* C in Ia-3: DFT-LDA mean atomic volume 5.4 Å3/atom [experiment: C (Fd-3m): volume = 5.67 Å³/atom (313 K, diffraction)]
* InGaTe3 in C2/m, no. 12: DFT (PBEsol) mean atomic volume 30.5 Å3/atom
* Ni4N (tetranickel nitride) in Pm-3m, no. 221, (110) in-plane biaxial strain of -0.5%: DFT-LDA mean atomic volume 9.6 Å3/atom
* W3MoO12 in I4mm: PET-MAD-S 1.6 (machine-learned potential) mean atomic volume 14.0 Å3/atom
* In2ScAlN4 in R3m, no. 160, (0001) in-plane biaxial strain of -1%: SevenNet-0 (machine-learned potential) mean atomic volume 11.4 Å3/atom
* anatase-type tin dioxide: DFT (PBE) mean atomic volume 14.2 Å3/atom [experiment: SnO2 (P42/mnm): volume = 11.92 Å³/atom (diffraction)]
* Hf2TiS3Se3 in Cm, +0.75% biaxial strain in the (001) plane: r²SCAN+D3(BJ) mean atomic volume 22.9 Å3/atom
* HfGeSi4N8 in Pm, no. 6: GFN1-xTB (tight binding) mean atomic volume 12.2 Å3/atom
* HfSn4S8Se2 in P3m1, no. 156: PET-MAD-S 1.6+D3(BJ) (machine-learned potential) mean atomic volume 23.5 Å3/atom
* Na2NiTiO4 in P2/m, no. 10: DFT (PBE) mean atomic volume 10.7 Å3/atom
* In2Sb2SeTe5 in Cm, no. 8: DFT (PBEsol) mean atomic volume 29.8 Å3/atom
* cubic calcium hafnate: DFT (PBE) mean atomic volume 13.8 Å3/atom
* In4Se3S in P3m1, no. 156, P3m1-type order, 17% pairs of dissimilar atoms: PBE+D3(BJ) mean atomic volume 28.2 Å3/atom
* BAlN2 in P-4m2, no. 115: DFT (PBEsol) mean atomic volume 8.1 Å3/atom
* NbWSi4 in Amm2, no. 38, (010) in-plane biaxial strain of -1.2%: DFT (PBE) mean atomic volume 14.3 Å3/atom
* LaYSc2O6 in R32, no. 155: DFT (PBE) mean atomic volume 13.2 Å3/atom
* PdCo2 in P6_3/mmc, no. 194: PET-OMat-S (machine-learned potential) mean atomic volume 12.8 Å3/atom
* SnHgSTe in Pmn2_1, no. 31: rev-vdW-DF2 mean atomic volume 30.7 Å3/atom
* YBiAl2O6 in R32: MACE-MPA-0 (machine-learned potential) mean atomic volume 10.8 Å3/atom
* B20-type manganese monogermanide: rev-vdW-DF2 mean atomic volume 13.3 Å3/atom
* tetragonal lead titanate in P4mm, no. 99, (100) in-plane biaxial strain of -1.2%: revPBE mean atomic volume 14.2 Å3/atom [experiment: unstrained PbTiO3 (P4mm): volume = 12.66 Å³/atom (90 K, diffraction)]
* IrNi3Ge2Si2 in Pm, no. 6, external pressure of 3 GPa: DFT-LDA mean atomic volume 12.7 Å3/atom
* TiSi3O8 in P-6m2, no. 187, P-6m2-type order, 50% pairs of dissimilar atoms: DFT (PBEsol) mean atomic volume 18.7 Å3/atom
* Heusler Ni2MgIn in Fm-3m: MACE-MPA-0 (machine-learned potential) mean atomic volume 14.8 Å3/atom